First-principles data

We ran r2SCAN on orthorhombic PtLa2Ge3 (Pmm2) and found that its average volume per atom is 23.3 A^3/atom.
We ran PBEsol on Sc6InYN8 (R3m) and found that its average volume per atom is 11.7 A^3/atom.
When tetragonal InAu2Ni (P4/mmm) is calculated with vdW-DF2 (remark: doubtful: it relaxed to a cell whose proportions differ from the given one's by over 8%), the average volume per atom is 20.1 A^3/atom.
We ran GFN1-xTB (tight binding) on orthorhombic Al5P2As2Sb (Imm2) and found that its average volume per atom is 22.1 A^3/atom.
We ran PBEsol on MoSi3C4 (P3m1) and found that its average volume per atom is 10.9 A^3/atom.
We ran r2SCAN on Sr4GeS5 (I4) and found that its average volume per atom is 26.6 A^3/atom.
We ran HISS on cubic Mn4NiCo3 (Im-3m) (remark: doubtful) and found that its average volume per atom is 14.1 A^3/atom.
We ran r²SCAN+rVV10 on orthorhombic PbPtSeTe (Amm2) and found that its average volume per atom is 24.4 A^3/atom.
When TiIr (Cmmm) (+1.5% biaxial strain in the (001) plane) is calculated with optB86b-vdW, the average volume per atom is 15.1 A^3/atom. In experiments on unstrained TiIr (P4/mmm), the volume is 15.21 Å³/atom (diffraction).
When Y2RuAgC (P4/mmm) is calculated with optB88-vdW, the average volume per atom is 19.4 A^3/atom.
When tetragonal CuCaAsN (P4/nmm) is calculated with HSE06, the average volume per atom is 15.8 A^3/atom.
We ran optB88-vdW on CaCu2O3 (Pmmn) and found that its average volume per atom is 12.3 A^3/atom.
We ran HSE06 on tetragonal RuW (P4_2/mmc) and found that its average volume per atom is 14.9 A^3/atom.
We ran r2SCAN on RbNaO (F-43m) and found that its average volume per atom is 20.5 A^3/atom.
We ran HSE06 on tetragonal PdNb2 (I4/mcm) (-2.4% (001) biaxial strain) and found that its average volume per atom is 16.7 A^3/atom.
We ran TM on trigonal TiSi2C3 (P3m1) (-3% [0001] uniaxial strain) and found that its average volume per atom is 11.0 A^3/atom.